Calculated properties

Ta6C5 (C2/m), +1% biaxial strain in the (001) plane / GGA-PBEsol (remark: without LO-TO splitting) / maximum zone-center phonon frequency (no LO-TO splitting) 731 cm-1
VWNbC3 (Cm) / r²SCAN+SOC / formation energy from the elements -0.19 eV per atom
Pt2TiMg (P4/mmm) / GGA-PBEsol (remark: without LO-TO splitting) / maximum zone-center phonon frequency (no LO-TO splitting) 315 cm-1
rhombohedral barium titanium oxide (R3m), -0.8% uniaxial strain along [1-100] / r²SCAN / c-axis length 6.983 Å / mass density 5.979 g/cc / mean nearest-neighbor separation 2.068 Å / shortest O nearest-neighbour distance 1.875 Å / longest O–neighbour distance in the first coordination sphere 1.942 Å / average lateral strain 0.270 %; vs experiment: unstrained BaTiO3 (R3m): a = 5.657, c = 6.957 Å (diffraction); unstrained BaTiO3 (phase II): density = 6.02 g/cm³ (calculated density, as from X-ray cell)